- rhombohedral Al3 N8 Sc5 [R-3m]: DFT-HSE06 volume per atom 10 A^3/atom
- trigonal boron monoselenide (BSe) [P-3m1]: HSE06+BSE exciton binding energy (lowest direct state) 0.303 eV, lowest dipole-allowed exciton energy 3.589 eV, 589 nm refractive index with excitonic contributions included 2.919
- tetragonal Hg2 S1 Te1 [P-4m2]: DFT-PBEsol density 7.790 g/cm3, average nearest-neighbor distance ⟨dNN⟩ 2.642 Å, mean Te–neighbor distance (4 nearest neighbors) 2.789 Å, mean S–neighbor distance (4 nearest neighbors) 2.594 Å
- rhombohedral Li1 Lu2 Nb1 O6 [R3], in the unit cell of LiSc2NbO6: r²SCAN+D3(BJ)-ATM average ε∞ 4.228, polarization-averaged long-wavelength refractive index 2.056, birefringence Δn (ne − no) -0.044
- α-Sn [Fd-3m], +1.2% biaxial strain in the (001) plane: DFT-r2SCAN density 5.497 g/cm3, average nearest-neighbor distance ⟨dNN⟩ 2.856 Å, smallest first-neighbour distance of tin 2.856 Å, distance from tin to the furthest atom in its first coordination sphere 2.856 Å, strain perpendicular to the (001) plane -1.136 % [observed: unstrained Sn (gray, Fd-3m): density = 5.76 g/cm³]
- zinc-blende GaAs [F-43m], +4.5% uniaxial strain along [001]: DFT-HSE06 calculated direct gap Eg,dir 1.074 eV [observed: unstrained GaAs (sphalerite, F-43m): band gap = 1.42 eV (298 K)]
- orthorhombic O4 Pt1 Ru1 [Cmmm]: MS0 volume per atom 11 A^3/atom
- W2Ti4C5Si [P3m1], on the lattice of W2Mo4C5Si: OFR2 calculated Eg 0.0 eV
- trigonal Pt1 S1 Se3 Zr1 [P3m1]: r²SCAN+D3(BJ) unit-cell parameter a 3.712 Å, lattice constant c 11.51 Å, density 6.714 g/cm3, average nearest-neighbor distance ⟨dNN⟩ 2.556 Å
- tetragonal Cd4 Po2 S1 Se1 [I-4]: DFT-PBEsol arithmetic mean of the Voigt and Reuss shear moduli 13.08 GPa, VRH-averaged elastic modulus E 35.76 GPa, max. Γ phonon freq. (computed cell) 255.5 cm-1, E_mix (ref. Cd2SPo and Cd2SePo, both I-42d) 0.516 meV atom⁻¹, Poisson's ratio (Hill) 0.367, speed of sound (longitudinal, polycrystalline) 3.103 km s⁻¹
- monoclinic Br4 Cl2 Cs1 Hf1 Li1 [C2]: PET-MAD-S 1.6 (machine-learned potential) arithmetic mean of the Voigt and Reuss shear moduli 5.35 GPa, VRH-averaged elastic modulus E 14.08 GPa, Poisson's ratio (Hill) 0.315, speed of sound (longitudinal, polycrystalline) 2.317 km s⁻¹, polycrystalline transverse sound velocity 1.204 km s⁻¹, Debye temperature derived from elastic moduli 122.2 K
- Mg2Al3InSe8 [R-3m]: DFT-r2SCAN ε(0) 12
- tetragonal H1 K1 Rb2 Te1 [P4/mmm]: DFT-HSE06 volume per atom 34 A^3/atom
- rhombohedral Ga1 N1 Ti2 [R3m]: DFT-PBEsol bulk modulus B0 170 GPa [observed: Ga1 N1 Ti2 (MAX 211): bulk modulus = 189 GPa (anvil cell compression)]
- orthorhombic Mo2 Ta1 V1 [Cmmm]: optPBE-vdW N(E) within ~0.2 eV of EF 0.804 states/eV per atom, mean Fermi speed 5.145 10⁵ m/s
- tetragonal Ag1 Ba1 Ga1 Sn2 [I4mm]: optB86b-vdW N(E) within ~0.2 eV of EF 0.346 states/eV per atom
- rhombohedral Ag1 Au3 Zn4 [R-3m], +2.25% shear deformation between [0001] and [11-20]: DFT-r2SCAN (remark: without LO-TO splitting) highest phonon wavenumber at q = 0 (without LO–TO splitting) 159 cm-1
- rhombohedral As2 Cd1 Cs1 K2 Rb1 [R3m]: MACE-MPA-0 (machine-learned potential) lowest zone-centre optic mode frequency (negative when imaginary) 28.77 cm-1
- VB2 [R-3m]: DFT-HSE06 N(E) within ~0.2 eV of EF 0.129 states/eV per atom
- tetragonal Ni1 Pd2 Sc3 [P4/mmm]: DFT-r2SCAN volume per atom 17 A^3/atom
- B2NP [P3m1], +3% biaxial strain in the (10-10) plane, other dimensions held: PET-OMAD-S (machine-learned potential) elastic strain energy 27.50 meV atom⁻¹, avg. in-plane stress (+ = tension) 15.69 GPa
- trigonal O1 S2 Sr3 [P-3m1]: WC electron effective mass m* 0.44 mₑ
- K2HSeI [P21/m]: DFT-PBEsol lowest zone-centre optic mode frequency (negative when imaginary) 31.57 cm-1, average ε∞ 3.118, polarization-averaged long-wavelength refractive index 1.766
- tetragonal Ag4 Cu1 Ir1 [I422]: DFT-PBEsol bulk resistivity × MFP, c direction 18.51 10⁻¹⁶ Ω m²
- monoclinic Al1 Ga1 O8 Ta2 [Cm]: vdW-DF-cx+U (remark: doubtful) electron effective mass m* 1.34 mₑ
- monoclinic Ag1 Sn1 [P2_1/m]: DFT (LDA) (remark: without LO-TO splitting) highest phonon wavenumber at q = 0 (without LO–TO splitting) 169 cm-1
- monoclinic Ag1 Al4 Mg1 [C2/m], under biaxial strain of +0.8% in the (001) plane: DFT-r2SCAN (remark: without LO-TO splitting) highest phonon wavenumber at q = 0 (without LO–TO splitting) 315 cm-1
- monoclinic barium aluminum oxide (BaAl2O4) [C2], -3.6% [001] uniaxial strain, lateral dimensions fixed: HISS calculated direct gap Eg,dir 7.135 eV [observed: BaAl2O4 (P63): optical gap = 6.5 eV (roughly, at 10 K, by ultraviolet excitation spectroscopy, on a powder)]
- V4Ni [C2/m], +3% biaxial strain in the (001) plane: MEAM (force field) lowest zone-centre optic mode frequency (negative when imaginary) 146.7 cm-1
- VCrIr3Mn3 [P-6m2], -2% uniaxial strain along [11-20]: DFT-r2SCAN calculated Eg 0.0 eV
- Ba2RuRhSn2 [P-4m2]: DFT-HSE06 volume per atom 29 A^3/atom
- tetragonal Be1 Cu2 [I4/mmm]: SCAN+rVV10 bulk resistivity × MFP, c direction 8.490 10⁻¹⁶ Ω m²